We ran LDA on the (110) surface of Cs3BAs2 (C2/c) (20.2 Å film) and found that its IP is 2.57 eV.

We ran PBEsol on a neutral Pd vacancy (next to 3 As, 8 Pd and 2 Pt) in PtPd8As2 (P-1) (33-atom cell) and found that its density of states within about 0.4 eV of the Fermi energy is 0.698 states/eV per atom.

We ran PBEsol on a neutral O-site vacancy (V_{O}) (next to 1 Te) in Ba2La2NiTe2O12 (#148) (38-atom simulation cell, with respect to the elemental phases) and found that its E_f is 2.31 eV.

We ran r²SCAN on a neutral In-on-Rh antisite (In_{Rh}) in RhIn6 (#123) (supercell size: 28 atoms) and found that its average outward displacement of the defect's nearest neighbors is 0.195 Å and its displacement d_max of the most displaced host atom is 0.197 Å.

We ran PET-MAD-S 1.6 (machine-learned potential) on CdHg3Ge2Te8 (#5) and found that its v_t (polycrystal) is 1.339 km s⁻¹ and its elastic Debye temperature θ_D is 135.7 K.

We ran r²SCAN on V2CoNi3 (#5) and found that its volume per atom is 11.1 Å3/atom.

When ilmenite-type MgGeO3 (#148) is calculated with SevenNet-0 (machine-learned potential), the volume per atom is 10.1 Å3/atom. Experimentally, it has a volume of 9.67 Å³/atom (diffraction).

When a sheet of Hf2Sn3Se10 (C2/m) (1 layer) is calculated with HSE03, the IP is 6.29 eV.

We ran PBEsol on a neutral Ir-site vacancy (v_{Ir}) (14-fold site) in V3Ir4Al8 (#221) (30-atom simulation cell, with respect to the elemental phases) and found that its E_f is 3.16 eV.

When Zr3Ni2PdAl3 (#189) is calculated with PET-OMat-S (machine-learned potential), the volume per atom is 16.7 Å3/atom.

We ran PBEsol on HfZrMoIr (F-43m) (remark: without LO-TO splitting) and found that its highest-frequency Γ mode without LO–TO splitting is 201 cm^-1.

When the MnCO3(0 0 1) surface (#13) (11.6 Å thick) is calculated with PBEsol (remark: not the ground state), the IP is 5.15 eV.